Computed values

At the DFT-r2SCAN level, tetragonal Ba1 Ca1 Fe2 O5 in P4/mmm, tetragonal shows a density of 5.40 g/cm³ and a cohesive energy of 5.47 eV/atom. According to DFT-PBE, orthorhombic Er3 I1 O4 in Cmcm, orthorhombic has a density of 8.20 g/cm³ and an energy above competing phases of 26 meV/atom. According to DFT-r2SCAN, triclinic F4 Li2 Ni1 in P1, triclinic has a largest atomic moment of 1.70 μB, a magnetisation of 0.20 T and a lead of parallel spins over the best other order of -19 meV per magnetic atom. At the r²SCAN+U level, orthorhombic Fe1 O3 Rb2 in Ama2, orthorhombic shows a magnetic moment of 0.00 μB/atom. At the DFT-PBE level, UB4 in P4/mbm shows a volume of 9.7 Å³/atom. Experiment gives it a volume of 9.97 Å³/atom (diffraction). At the DFT-r2SCAN level, orthorhombic Cu2 O3 Pb1 in Cmme, orthorhombic shows a magnetic moment of 0.00 μB/atom. At the DFT-r2SCAN level, tetragonal Pd2 S4 Zr1 in I41/a, tetragonal shows a formation energy of -1.00 eV/atom. According to r²SCAN+U, CoFeAlO4 in Imma has a largest atomic moment of 4.02 μB, a magnetisation of 1.32 T and a lead of parallel spins over the best other order of 5 meV per magnetic atom. Measurements on CoFeAlO4 (spinel, Fd-3m) find a saturation moment per atom of 0.133 μB (0 K). At the r²SCAN+U level, orthorhombic Co1 Li1 O4 V1 in Imma, orthorhombic shows a largest atomic moment of 2.59 μB, a magnetisation of 0.00 T and a lead of parallel spins over the best other order of -5 meV per magnetic atom. According to DFT-r2SCAN, tetragonal Mn1 O1 in P42/mnm, tetragonal has a calculated band gap of 0.49 eV. When Mn1 O1 (manganosite, Fm-3m) is measured, the band gap is 3.6 eV. At the DFT-r2SCAN level, rhombohedral Co3 Ni3 Pt2 in R-3m, rhombohedral shows a largest atomic moment of 2.08 μB, a magnetisation of 1.10 T, a size of the spin polarisation at Fermi level of 64 % and a lead of parallel spins over the best other order of 105.5 meV per magnetic atom. At the r²SCAN, from the elastic constants level, Hf2NiPt in Amm2 shows a longitudinal sound speed of a polycrystal of 4.13 km/s, a shear sound speed of a polycrystal of 1.91 km/s and a Debye temperature from the elastic constants of 243 K. At the DFT-HSE06 level, double perovskite Ca2NiOsO6 shows a band gap by HSE06 of 0.97 eV. When it is measured, the band gap is 0.33 eV (polycrystal, transport gap from activated four-probe dc conductivity). At the DFT-HSE06 level, LiCuSe in P42/mmc shows a formation energy of -0.81 eV/atom. At the DFT-r2SCAN level, cubic I2 V1 in Fd-3m, cubic shows a magnetic moment of 1.00 μB/atom. At the r²SCAN+U level, monoclinic Co5 Li4 O10 in C2/m, monoclinic shows a volume of 8.5 Å³/atom.